- MgZn2-type HfMn2: HSEsol E_form -0.01 eV atom⁻¹ [expt.: formation enthalpy = -60.9 kJ/mol (powder, high-temperature direct synthesis calorimetry)]
- mullite-type Bi2Fe4O9: PBEsol E_form -1.25 eV atom⁻¹
- A15 Nb3Sn (Pm-3n, #223): vdW-DF2 E_form 0.01 eV atom⁻¹ [expt.: NbSn0.3333 (alloy, Pm-3n): formation enthalpy = -21.59 kJ/mol (298 K, Knudsen effusion mass spectrometry at high temperature)]
- WAl4 (Cm): vdW-DF2 E_form -0.18 eV atom⁻¹
- alpha-O8W2Zr: PBE E_form -2.51 eV atom⁻¹
- O21Pb4Se6V2 (Fdd2, #43): r2SCAN+rVV10, corrected for spin-orbit coupling E_form -1.35 eV atom⁻¹
- Cu2S4SiZn (Pmn2_1, #31): PBEsol E_form -0.59 eV atom⁻¹
- K2O3Si (P2_1/c, #14): revPBE (remark: it relaxed far from the starting structure) E_form -2.20 eV atom⁻¹ [expt.: K2O3Si (phase not stated): formation enthalpy = -1548.1 kJ/mol (single crystal, 298.15 K, HF solution calorimetry)]